Calculated properties

With r²SCAN+rVV10, we obtain for trigonal HfZrMoTe6 [P3m1, no. 156] a volume of 28.7 Å3/atom.
With DFT-r2SCAN, we obtain for orthorhombic TiNbMo14 [Cmmm, no. 65] (+1.5% uniaxial strain along [001]) a volume of 15.9 Å3/atom.
With PET-OMat-S (machine-learned potential), we obtain for orthorhombic Co4Al3Ge [Pmmm, no. 47] (-2% uniaxial strain along [001]) a volume of 11.7 Å3/atom.
Calculations on Ni3Sn4 [C2/m] with DFT-r2SCAN yield a volume of 17.8 Å3/atom. Experiment gives it a volume of 17.86 Å³/atom (diffraction).
Calculations on InAl3PSb3 [R3m] with OFR2 yield a volume of 28.1 Å3/atom.
With DFT-PBEsol, we obtain for Ba4BiO6 [R-3c] (-2.4% biaxial strain in the (10-10) plane) a volume of 18.1 Å3/atom.
With SevenNet-0 (machine-learned potential), we obtain for trigonal Co2Pt7 [P-31m, no. 162] a volume of 14.8 Å3/atom.
With MACE-MPA-0 (machine-learned potential), we obtain for PbGeSi3 [C2/m] a volume of 24.4 Å3/atom.
Calculations on Fe2Pt2Ni3 [Cmmm] (-0.5% uniaxial strain along [100]) with PET-OMat-S (machine-learned potential) yield a volume of 12.3 Å3/atom.
Calculations on orthorhombic Sc2GaSb [Cmcm, no. 63] with MACE-MPA-0 (machine-learned potential) yield a volume of 23.1 Å3/atom.
Calculations on orthorhombic CrCo5 [Cmmm, no. 65] with MEAM (force field) yield a volume of 11.1 Å3/atom.
With DFT-PBEsol, we obtain for orthorhombic W3SiC [Cmcm, no. 63] a volume of 13.0 Å3/atom.
With vdW-DF3-opt1, we obtain for tetragonal WPt7 [I4/mmm, no. 139] a volume of 15.3 Å3/atom.
With MACE-MPA-0 (machine-learned potential), we obtain for orthorhombic KNaTa2O6 [Amm2, no. 38] a volume of 12.9 Å3/atom.
With MACE-MPA-0 (machine-learned potential), we obtain for rhombohedral Mo2TiZr2N5 [R3m, no. 160] a volume of 11.0 Å3/atom.
With DFT-HSE06, we obtain for hexagonal Hg3S2Se [P6_3mc, no. 186] a volume of 27.2 Å3/atom.